Simulation summary

r2SCAN gives CsMo3Te3 [P63/m] a volume of 30.5 Å³/atom.

r2SCAN gives Li$_{2}$CN$_{2}$ [I4/mmm] a volume of 11.6 Å³/atom. In the lab, it shows a volume of 11.78 Å³/atom (diffraction).

r2SCAN predicts that CoGa3 [P42/mnm] has a volume of 15.3 Å³/atom. In experiments on it, the volume is 15.64 Å³/atom (diffraction).

r2SCAN+U predicts that LuCu2ScO4 [P-3m1] has a volume of 13.6 Å³/atom.

r2SCAN predicts that TlSbTeSe [R3m] has a volume of 31.7 Å³/atom.

r2SCAN predicts that Pt$_{5}$SbSe$_{3}$ [P$\bar{1}$] has a volume of 19.4 Å³/atom.

r2SCAN+U predicts that Zn$_{2}$WO$_{4}$ [C2/c] has a volume of 13.4 Å³/atom.

r2SCAN predicts that VW$_{6}$O$_{12}$ [R$\bar{3}$] has a volume of 12.9 Å³/atom.

r2SCAN gives Er$_{2}$O$_{2}$(SO$_{4}$) [C2/c] a volume of 11.4 Å³/atom.

optB86b-vdW predicts that NdSbTe4 [P4/nmm] has a volume of 30.6 Å³/atom.

r2SCAN+rVV10 predicts that CdZn$_{3}$(CN$_{2}$)$_{4}$ [C2] has a volume of 13.6 Å³/atom.

r2SCANh predicts that Bi$_{2}$Ti$_{3}$O$_{9}$ [P2$_{1}$/m] has a volume of 12.1 Å³/atom.